Formula  Space group  System  Functional  Remark  Formation enthalpy [eV/atom]  measured
Ta$_{2}$NbP$_{3}$  P$\bar{3}$m1  -  DFT (PBEsol)  -  -0.6  -
Co$_{3}$CdN  Pm$\bar{3}$m  -  SevenNet-0 (machine-learned potential)  -  0.0  -
TiNb$_{2}$CN$_{2}$  P$\bar{3}$m1  -  PET-OMat-S (machine-learned potential)  -  -1.1  -
Mo4SSe5Te2  P3m1  P3m1 order with 15% unlike pairs  SevenNet-0 (machine-learned potential)  doubtful: it includes the strain energy of another functional's geometry  -0.6  -
ScInBN$_{3}$  C2/m  -  DFT (PBE)  doubtful: it includes the strain energy of another functional's geometry  -0.3  -
Nb2SSe3  P3m1  -  PBE+D3(BJ)  -  -0.9  -
anatase iridium oxide  -  -  rSCAN  doubtful: it includes the strain energy of another functional's geometry  -0.7  IrO2 (P42/mnm): formation enthalpy = -242.7 kJ/mol (298.15 K)
HfGeO4  Cmmm  -  DFT (PBE)  -  -2.5  -
HgZn$_{2}$S$_{2}$Se  P3m1  -  WC  doubtful: it includes the strain energy of another functional's geometry  -0.6  -
YNi$_{2}$Si$_{2}$  I4/mmm  -  vdW-DF2  doubtful: it includes the strain energy of another functional's geometry  -0.6  -
KScHf2O6  Amm2  -  r²SCAN+rVV10  doubtful: it includes the strain energy of another functional's geometry  -3.5  -
ordered AlP$_{0.5}$Sb$_{0.5}$  Ima2  -  SevenNet-0 (machine-learned potential)  -  -0.3  -
ZrTi$_{2}$Nb$_{2}$N$_{5}$  R3m  -  PET-OMAD-S (machine-learned potential)  -  -1.6  -
NbAg  Pmma  -  DFT (PBE)  -  0.3  -
Na$_{2}$NI  P$\bar{6}$m2  -  DFT (r2SCAN)  -  -0.7  -
LiSbO2  C2/c  -  DFT (PBE)  doubtful: it includes the strain energy of another functional's geometry  -1.4  -
MgCdZn$_{2}$S$_{4}$  Amm2  -  DFT (PBEsol)  -  -0.9  -
TiWGe$_{2}$Si$_{2}$  C2  -  DFT (PBE)  doubtful: it includes the strain energy of another functional's geometry  -0.2  -
TaNb3N4  P3m1  -  PET-OMAD-S (machine-learned potential)  -  -0.9  -
Cd$_{2}$MgS$_{2}$Se  Imm2  -  rSCAN  doubtful: it includes the strain energy of another functional's geometry  -1.1  -
Au$_{4}$InAs  F$\bar{4}$3m  -  MACE-MPA-0 (machine-learned potential)  -  0.1  -
HfZrTi$_{2}$Te$_{8}$  P2/m  -  r²SCAN+D3(BJ)  -  -0.9  -
MoPtS$_{4}$  P$\bar{6}$m2  -  rev-vdW-DF2  -  -0.4  -
Hf2N2O  P2  -  MS2  doubtful: it includes the strain energy of another functional's geometry  -2.3  -
orthorhombic perovskite sodium antimonate  -  Pna2_1 starting structure  vdW-DF2  doubtful: it includes the strain energy of another functional's geometry  -1.4  -
BaCoNiF$_{6}$  Cc  -  PBE+U  -  -3.0  -
Mn$_{2}$RuNbO$_{6}$  R3  -  PW91  not the ground state; doubtful: it includes the strain energy of another functional's geometry  -1.7  -
In$_{3}$N$_{2}$P  P3m1  -  DFT (PBEsol)  -  0.1  -
CaLaInO4  I4mm  -  MACE-MPA-0 (machine-learned potential)  -  -2.6  -
In$_{2}$RuFeO$_{6}$  R3  -  DFT (r2SCAN)  doubtful: it includes the strain energy of another functional's geometry  -1.5  -
Ni3TeO6  R3  -  DFT (LDA)  doubtful: it includes the strain energy of another functional's geometry  -1.1  formation enthalpy = -1265 kJ/mol, or -1.311 eV/atom (powder, 298 K, transpiration vapour pressure)
NiAg  P63/mmc  -  LAK  doubtful: it includes the strain energy of another functional's geometry  0.4  -